First-principles data

We ran DFT-r2SCAN on Zr2Ga (I4/mcm) and found that its ΔHf is -0.53 eV atom⁻¹. When Zr2Ga (I4/mcm) is measured, the formation enthalpy is -160.2 kJ/mol (powder, high-temperature direct synthesis calorimetry). When Cu2CdGeTe2S2 (C2) is calculated with r²SCAN+rVV10, the net magnetization is 0.00 μB/atom. We ran r²SCAN+rVV10 on Bi4Sb3Te (Pm) and found that its ΔHf is -0.01 eV atom⁻¹. When CrHf15O32 (Cm) is calculated with DFT-r2SCAN (remark: the magnetic order is undecided), the largest local moment is 1.79 μB, the saturation magnetization is 0.05 T and the energy of the lowest non-ferromagnetic order relative to the ferromagnetic state is 0.0 meV per magnetic atom. When the (10-14) surface of BiGaO3 (R3c) is calculated with r²SCAN+rVV10, the E_surf is 1.24 J/m^2. When cobaltous thiocyanate (Co(SCN)2) (C2/m, #12) is calculated with r²SCAN+U, the largest local moment is 2.49 μB, the saturation magnetization is 0.00 T and the energy of the lowest non-ferromagnetic order relative to the ferromagnetic state is -3 meV per magnetic atom. In the lab, it shows an ordered moment of 3.02 μB (for Co, 1.5 K, neutron powder diffraction). We ran DFT-r2SCAN on MnFeCo2 (P4/mmm) and found that its ΔHf is -0.20 eV atom⁻¹. We ran DFT-r2SCAN on intermetallic NdCu9Sn4 (I4/mcm, #140) and found that its incompressibility is 115 GPa. We ran DFT-r2SCAN on Hf2TaSi2 (P4/mbm) and found that its cell volume per atom is 17.1 Å³/atom. We ran HSEsol on Tl24Hg7BeBr40 (thallium mercury beryllium bromide) (I-4m2, #119) and found that its cell volume per atom is 31.5 Å³/atom. We ran DFT-r2SCAN on Sm2Mn12P7 (P-6) and found that its crystal density is 6.44 g/cm³, its E_hull (compound itself excluded from the hull) is -7 meV per atom and its total DOS at the Fermi energy is 0.51 per eV per atom. When HfSnO4 (hafnium tin oxide) (Cmmm, #65) is calculated with r²SCAN+rVV10, the cell volume per atom is 12.3 Å³/atom. We ran r²SCAN+rVV10 on Ag16Sn7MoSe16S8 (Pm, #6) and found that its shear modulus μ is 11 GPa and its Young's modulus of elasticity is 29 GPa. When Ba6Sb3O2 (I4/mmm, #139) is calculated with DFT-r2SCAN, the ΔHf is -1.82 eV atom⁻¹. We ran DFT-r2SCAN on intermetallic HoNi2Al5 (Immm, #71) and found that its shear modulus μ is 68 GPa and its Young's modulus of elasticity is 169 GPa. We ran r²SCAN+rVV10 on MgZn2Se3 (magnesium zinc selenide) (Imm2, #44) and found that its incompressibility is 61 GPa.